{"compound": "GePb3C3Sn", "space_group": "Pmm2, No. 25", "method": "MACE-MPA-0 (machine-learned potential)", "formation energy from the elements [eV/atom]": 1.02}
{"compound": "Ti2MoAl", "space_group": "Fm-3m", "system": "(110) surface, 6.7 Å film", "method": "GGA-PBEsol", "density of states within about 0.2 eV of the Fermi energy [states/eV per atom]": 1.115}
{"compound": "MgScGaO4", "space_group": "Imma", "system": "neutral Mg vacancy, 28-atom cell, from the pure elements", "method": "vdW-DF2", "remark": "doubtful: it includes the strain energy of another functional's geometry", "E_form [eV]": 9.30}
{"compound": "(11-20) NaNCO surface", "space_group": "R3m, No. 160", "system": "3.5 Å film", "method": "r²SCAN", "surface energy [J m-2]": 0.23}
{"compound": "Ti4C3", "space_group": "R-3m, No. 166", "system": "zinc replacing titanium (site 2 of 2), 1 in 16", "method": "GGA-PBEsol", "density of states within about 0.4 eV of the Fermi energy [states/eV per atom]": 0.538}
{"compound": "Al3As2Sb", "space_group": "I-4m2, No. 119", "system": "neutral vacant antimony site, 30-atom cell", "method": "revPBE+D3(BJ)", "calculated largest eigenvalue gap in the neighborhood of the Fermi level [eV]": 0.791, "calculated energy gap between occupied and unoccupied states [eV]": 0.000}
{"compound": "ZrSnS4", "space_group": "Imma", "system": "Se substituting for S (next to 1 Sn and 2 Zr), 1 in 16", "method": "r²SCANh", "calculated largest eigenvalue gap in the neighborhood of the Fermi level [eV]": 1.164, "calculated energy gap between occupied and unoccupied states [eV]": 1.164}
{"compound": "ordered In0.5Ga0.5Te", "system": "lead replacing gallium in a sheet, 1 in 9", "method": "HSE06@PBE", "largest local magnetic moment (spin contribution) [μB]": 0.086}
{"compound": "In2SbBi", "space_group": "P4mm, No. 99", "system": "freestanding sheet, 4 layers", "method": "vdW-DF-cx", "remark": "doubtful", "work function φ [eV]": 4.13}
{"compound": "(001) Ti3GaAl2 surface", "space_group": "P2/m, No. 10", "system": "20.8 Å film", "method": "MACE-MPA-0 (machine-learned potential)", "surface energy [J m-2]": 1.58}
{"compound": "AgCrS2", "space_group": "R3m", "method": "GGA-PBEsol", "volume per atom [Å^3/atom]": 17.4, "experiment": "volume = 17.93 Å³/atom (4 K, diffraction)"}
{"compound": "WMo3Se3S3Te2", "space_group": "Pm, No. 6", "system": "neutral vacant tellurium site (next to 1 Mo and 2 W), 24-atom cell", "method": "PBE+D3(BJ)", "mean outward displacement of first-shell atoms from the defect site [Å]": -0.091, "largest host-atom relaxation distance [Å]": 0.116}
{"compound": "ordered TiSi0.5Ge0.5", "space_group": "P-6m2, No. 187", "method": "GGA-PBEsol", "formation energy from the elements [eV/atom]": -0.44}
{"compound": "inverse spinel magnesium gallate", "space_group": "Imma, No. 74", "system": "neutral vacant gallium site (4-fold site), 28-atom cell", "method": "GGA-PBEsol", "net spin magnetic moment per cell [μB]": 2.999, "largest local magnetic moment (spin contribution) [μB]": 0.528}
{"compound": "Ti4Cu2O", "space_group": "F-43m, No. 216", "system": "zinc replacing copper (6-fold site), 1 in 8", "method": "GGA-PBEsol", "unit-cell parameter a [Å]": 11.34, "average distance from the dopant site to its 6 nearest neighbors [Å]": 2.487, "per-atom volume change ΔV/V0 [%]": 0.447}
{"compound": "titanium(IV) sulfide", "space_group": "P-3m1, No. 164", "system": "neutral vacant titanium site, 27-atom cell", "method": "r²SCAN+rVV10", "density of states within about 0.4 eV of the Fermi energy [states/eV per atom]": 0.343}